Calculations on trigonal IrSe2 [P-3m1] with LDA yield a volume of 18.8 Å³ per atom. When IrSe2 (Pnma) is measured, the volume is 19.35 Å³/atom (diffraction).

With HSE06@PBE, we obtain for monoclinic Ge2Si [C2/m] (at 2 GPa) a calculated smallest direct gap of 1.657 eV.

Calculations on orthorhombic FeLi2O3 [Cmc2_1] (+2% biaxial strain in the (100) plane) with PBEsol yield an electron effective mass of 3.90 electron masses.

With PBEsol, we obtain for PdNiGeSi [Pmn21] a volume of 13.9 Å³ per atom.

With PBE, we obtain for rhombohedral CuO2Sc [R-3m] (on the lattice of CuInO2) (remark: without LO-TO splitting) a highest zone-center phonon of 597 cm⁻¹.

With RPBE+D3, we obtain for epsilon-InSe [P-6m2] (-2.4% biaxial strain in the (0001) plane, other dimensions held) an energy relative to the unstrained cell of 9.676 meV/atom and a mean in-plane stress, positive in tension of -2.191 GPa.

Calculations on rock-salt CGe [Fm-3m] with r2SCAN yield a density of states within about 0.2 eV of the Fermi level of 0.387 states/eV per atom, a mean Fermi velocity of 7.159 10⁵ m/s, a shear modulus (Hill average) of 129.1 GPa, a Young's modulus (Hill average) of 313.2 GPa, an elastic constant C11 of 308.4 GPa and an elastic constant C12 of 118.9 GPa.

Calculations on monoclinic Hg2SSe [Cm] with r2SCAN (remark: doubtful) yield a formation energy of -0.21 eV per atom.

Calculations on orthorhombic TaTiW2 [Pmmm] (on the lattice of TaW2Mo) with PBEsol yield a calculated band gap of 0.00 eV.

Calculations on monoclinic HfO4Si [P2_1/c] with PBEsol yield a calculated smallest direct gap of 3.063 eV.

Calculations on LuScTa2O8 [P2] (-2% uniaxial strain along [001]) with PBEsol yield a volume of 11.8 Å³ per atom.

With PET-OMat-S (machine-learned potential), we obtain for tetragonal Cr2FeNRu [P4/mmm] (+1% biaxial strain in the (110) plane) an energy relative to the unstrained cell of 2.817 meV/atom and a mean in-plane stress, positive in tension of 4.105 GPa.

With PBE+D3(BJ), we obtain for Al2AsSb [R3m] (remark: without LO-TO splitting) a highest zone-center phonon of 361 cm⁻¹.

With HSE06, we obtain for monoclinic CuC5N3H4S [P2_1] a calculated band gap of 2.55 eV.

With r2SCAN, we obtain for tetragonal Cl4F2Na3Sc [I4/mmm] a density of 1.637 g/cm³, a mean distance to the nearest neighbour of 2.347 Å, a lattice constant a of 8.584 Å, a lattice constant c of 8.087 Å and a mean distance from the Cl site to its 3 nearest neighbours of 2.631 Å.

With PBE, we obtain for B2AlP2As [P3m1] an elastic constant C13 of 44.21 GPa, an elastic constant C33 of 288.4 GPa and an elastic constant C44 of 68.78 GPa.